{"compound": "calcium metavanadate", "space_group": "C2/m", "method": "r2SCAN meta-GGA", "static dielectric constant": 11.2, "observed": "static permittivity = 10.2 (powder, microwave dielectric measurement)"}
{"compound": "baddeleyite-type titanium dioxide", "system": "+4.5% [100]/[010] shear strain", "method": "r2SCAN meta-GGA", "mean distance to the nearest neighbour [Å]": 1.904, "shortest distance from O to its first shell of neighbours [Å]": 1.843, "longest distance from O to its first shell of neighbours [Å]": 2.269}
{"compound": "RbH₂SI", "space_group": "Pmma", "method": "PET-OMat-S (machine-learned potential)", "formation energy [eV per atom]": -0.75}
{"compound": "MoCu₂", "space_group": "I4/mmm", "method": "optB88-vdW", "lowest optical phonon at the zone centre (negative if imaginary) [cm⁻¹]": 143.3}
{"compound": "InGa₂Bi₃", "space_group": "I-4m2", "system": "at the lattice parameters of InGa₂Sb₃", "method": "HSE06 hybrid DFT", "density of states within about 0.2 eV of the Fermi level [states/eV per atom]": 0.016}
{"compound": "β-silver cadmium iodide", "space_group": "I-42m", "system": "-1.2% (100) biaxial strain", "method": "PET-OMat-S (machine-learned potential)", "energy relative to the unstrained cell [meV/atom]": 0.529, "mean in-plane stress, positive in tension [GPa]": -0.165}
{"compound": "K₂MgC₂O₆", "space_group": "R-3m", "method": "AM05", "remark": "doubtful: it includes the strain energy of another functional's geometry", "formation energy [eV per atom]": -1.90}
{"compound": "Pb5S2Se3", "space_group": "I4/mmm", "system": "+3% biaxial strain in the (001) plane", "method": "AM05", "computed band gap [eV]": 0.40}
{"compound": "AlMo₇", "space_group": "P4/mmm", "method": "EAM (force field)", "elastic constant C44 [GPa]": 93.01, "Poisson's ratio (Hill average)": 0.294, "longitudinal speed of sound in a polycrystal [km/s]": 6.119, "transverse speed of sound in a polycrystal [km/s]": 3.303, "elastic Debye temperature [K]": 437.0}
{"compound": "LaAgInGa₂", "space_group": "C2", "method": "DFT (PBEsol)", "volume [Å³ per atom]": 21.6}
{"compound": "MgAl₂Se₄", "space_group": "I-42m", "system": "-1.5% (001) biaxial strain", "method": "r2SCAN meta-GGA", "static dielectric constant": 7.4}
{"compound": "hcp ruthenium", "system": "-3% [11-20] uniaxial strain", "method": "r2SCAN meta-GGA", "density of states within about 0.2 eV of the Fermi level [states/eV per atom]": 0.768, "mean Fermi velocity [10⁵ m/s]": 6.847, "uniaxial stress, positive in tension [GPa]": -18.41}
{"compound": "Cu₄S₃O", "space_group": "I-42m", "method": "MACE-MPA-0 (machine-learned potential)", "volume [Å³ per atom]": 15.8}
{"compound": "Rb₂NaZrOF₅", "space_group": "I4mm", "method": "r2SCAN+D3(BJ)-ATM", "volume [Å³ per atom]": 16.3}
{"compound": "InScO₃", "space_group": "R3c", "method": "r2SCAN+D3(BJ)", "formation energy [eV per atom]": -2.86}
{"compound": "PdNi₅", "space_group": "P-6m2", "method": "revTPSS", "net magnetic moment [μB per atom]": 0.61}
{"compound": "InAuNiSn", "space_group": "P3m1", "method": "OFR2", "density of states within about 0.2 eV of the Fermi level [states/eV per atom]": 0.497, "mean Fermi velocity [10⁵ m/s]": 7.643}
{"compound": "CdAlF₆", "space_group": "R-3", "method": "r2SCAN+SOC", "formation energy [eV per atom]": -2.74}
{"compound": "Na₂SiSO₆", "space_group": "R3", "method": "r2SCAN+D3(BJ)", "formation energy [eV per atom]": -1.91}
{"compound": "ZrHfPt", "space_group": "P4/nmm", "system": "at the lattice parameters of ZrTiPt", "method": "HSE06 hybrid DFT", "lowest optical phonon at the zone centre (negative if imaginary) [cm⁻¹]": 86.10}
{"compound": "iron diphosphide", "space_group": "I4/mcm", "method": "HSE06 hybrid DFT", "remark": "without LO-TO splitting", "highest zone-center phonon frequency [cm⁻¹]": 450}
{"compound": "germanium monohydride", "space_group": "R-3m", "method": "HSE06+D3", "remark": "doubtful: it relaxed to a cell whose proportions differ from the given one's by over 8%", "computed band gap [eV]": 1.81}
{"compound": "ordered W₀.₃₇₅Mo₀.₆₂₅", "space_group": "P-4m2", "system": "at the lattice parameters of Ta₃Mo₅", "method": "HSE06 hybrid DFT", "remark": "doubtful: the average over energy may be far from the value at the Fermi level itself, and can even change the other way", "density of states within about 0.2 eV of the Fermi level [states/eV per atom]": 0.360}
{"compound": "BeLi2Cl4", "space_group": "I-42m", "method": "DFT (PBEsol)", "shear modulus (Hill average) [GPa]": 6.93, "Young's modulus (Hill average) [GPa]": 18.38, "elastic constant C11 [GPa]": 23.18, "elastic constant C12 [GPa]": 11.30, "elastic constant C13 [GPa]": 16.88}
{"compound": "Mo₂VC₂", "space_group": "R-3m", "method": "r2SCAN meta-GGA", "formation energy [eV per atom]": -0.30}
{"compound": "BiAg₂GaS₄", "space_group": "I-4", "method": "HSE06 hybrid DFT", "lowest optical phonon at the zone centre (negative if imaginary) [cm⁻¹]": 29.18}
{"compound": "Mo4As7P", "space_group": "P3m1", "method": "PET-OMAD-S (machine-learned potential)", "formation energy [eV per atom]": -0.15}
{"compound": "KTlPb₂Cl₆", "space_group": "R3", "system": "+1% (10-10) biaxial strain", "method": "DFT-LDA", "volume [Å³ per atom]": 30.1}
{"compound": "Al₃PSb₂", "space_group": "I-4m2", "system": "+0.5% (110) biaxial strain", "method": "r2SCAN meta-GGA", "remark": "without LO-TO splitting", "highest zone-center phonon frequency [cm⁻¹]": 388}
{"compound": "MgPt₅", "space_group": "Cmmm", "system": "+0.75% [100] uniaxial strain", "method": "PET-OMAD-S (machine-learned potential)", "remark": "without LO-TO splitting", "highest zone-center phonon frequency [cm⁻¹]": 293}
{"compound": "K₂PdSe₂", "space_group": "Immm", "system": "at the lattice parameters of K₂PdS₂", "method": "HSE06@PBE", "computed smallest direct gap [eV]": 2.496}
{"compound": "LaPdBi2", "space_group": "P4/nmm", "method": "WC", "density of states within about 0.2 eV of the Fermi level [states/eV per atom]": 0.654}